Computed values

With MACE-MPA-0+D3(BJ) (machine-learned potential), we obtain for a neutral vacant Sr site (next to 3 Cd, 4 Ge and 1 Hg) in CdGe2HgSr4 (#166) (32-atom host supercell, chemical potentials taken from the elemental phases) an energy of formation of 1.68 eV.
Calculations on Ca2Cd6GeSi (#99) with DFT-r2SCAN yield a near-Fermi-level density of states (DOS, window half-width ≈ 0.4 eV) of 0.355 states/eV per atom.
Calculations on La8O4SeS7 (P1) with DFT-HSE06 (remark: doubtful: it includes the strain energy of another functional's geometry) yield a mixing energy relative to La2OSe2 and La2OS2 in the P21/c structure of 5.499 meV/atom.
Calculations on the (001) surface of rock-salt YAs (Fm-3m) (11.7 Å film) with DFT-PBEsol yield a surface energy γ of 0.78 J/m^2.
With DFT-PBEsol, we obtain for a neutral vacant Zn site (site 3 of 3) in Cd3MgO8Zn4 (#8) (supercell size: 32 atoms) (remark: doubtful: the moment doesn't fit the electron count, so bands are partly filled on this k-mesh) a net spin magnetisation per cell of 1.8 Bohr magnetons and a largest local magnetic moment (spin contribution) of 0.303 Bohr magnetons.
Calculations on a substitutional In impurity at the Sn site (site 2 of 2) in MgO6Sn2Zn (#146) (1 of 8 replaced) with DFT-PBE yield a substitutional energy of 2.14 eV.
With DFT-PBE, we obtain for the (010) surface of TiSi (Cmmm) (8.4 Å film) a mean nearest-neighbour (NN) spacing of 2.643 Å, a film thickness t from the outermost nuclear positions of 6.309 Å and a shortest interatomic distance d_min of 2.642 Å.
Calculations on the tin(II) sulfide(0 1 0) surface (#62) (thickness t = 6.0 Å) with DFT-r2SCAN yield an E_vac − E_VBM of 5.01 eV. In the lab, SnS (Pnma) shows an ionisation energy of 4.71 eV (single crystal, 300 K, XPS).
Calculations on the SeTe5(1 0 0) surface (#5) (thickness t = 17.6 Å) with DFT (LDA) yield a surface energy γ of 0.62 J/m^2.
Calculations on Al3As2In3P3Sb (#6) with GFN1-xTB (tight binding) yield an atomic volume of 24.3 Å³ per atom.
With DFT-r2SCAN, we obtain for a neutral Hf-on-V antisite in HfVH4 (R-3m) (24-atom cell, from the pure elements) (remark: doubtful: it includes the strain energy of another functional's geometry) an energy of formation of -0.90 eV.
Calculations on C16 FeZr2 with DFT-PBEsol yield an enthalpy of formation of -0.18 eV/atom.
Calculations on neutral interstitial Li in AsClTi (#156) ((0001)-oriented, in-plane biaxial strain of +1%, supercell size 27 atoms) with PBE+D3(BJ) yield a largest displacement of a host atom of 0.097 Å.
With DFT-PBEsol, we obtain for the (0001) surface of trigonal Te (P3121) (10.0 Å film) a mean nearest-neighbour (NN) spacing of 2.801 Å, a film thickness t from the outermost nuclear positions of 7.260 Å and a shortest interatomic distance d_min of 2.726 Å.
Calculations on neutral As on the B site in As4BGa3 (#215) (32-atom host supercell, chemical potentials taken from the elemental phases) with DFT-PBE yield an energy of formation of 0.41 eV.
Calculations on a two-dimensional crystal of boron nitride (#187) (1 monolayer) with rVV10 yield a mean nearest-neighbour (NN) spacing of 1.454 Å, a distance between the outermost atomic planes of 0.000 Å and a lattice parameter a of 2.519 Å.
Calculations on AlBP2 (P-4m2) with PET-OMat-S (machine-learned potential) (remark: doubtful: the cell and its end members may not have kept one structure) yield a mixing energy relative to BP and AlP in the F-43m structure of 258.0 meV/atom.
Calculations on Na6S5O (P31m) with DFT-r2SCAN yield a lattice parameter a of 7.416 Å and a c of 5.291 Å.
Calculations on the CaCd2Sb2(10-11) surface (#164) (thickness t = 7.1 Å) with HSE06@PBE yield an E_vac − E_VBM of 4.77 eV.
With DFT (LDA), we obtain for chromium sulfur bromide (#59) a largest local magnetic moment (spin contribution) of 2.711 Bohr magnetons. Experimentally, CrSBr (Pmmn) has an ordered moment of 3.09 μB (orthorhombic FeOCl-type, for Cr, 1.8 K, neutron powder diffraction).
With DFT-PBE, we obtain for Si substituting for Sb in Ta3Sb (Pm-3n) (1 in 8) a near-Fermi-level density of states (DOS, window half-width ≈ 0.4 eV) of 0.523 states/eV per atom.
Calculations on a substitutional As impurity at the Si site in Cu4Si2Zr3 (#189) (with 25% arsenic) with revTPSS yield a near-Fermi-level density of states (DOS, window half-width ≈ 0.4 eV) of 0.419 states/eV per atom.
Calculations on a neutral vacant Cu site in CuNi2O4 (#227) (28-atom host supercell, chemical potentials taken from the elemental phases) with DFT-PBEsol (remark: doubtful) yield an energy of formation of 1.36 eV.
Calculations on CSnZr2 MAX phase with DFT (LDA) yield a near-Fermi-level density of states (DOS, window half-width ≈ 0.4 eV) of 0.391 states/eV per atom.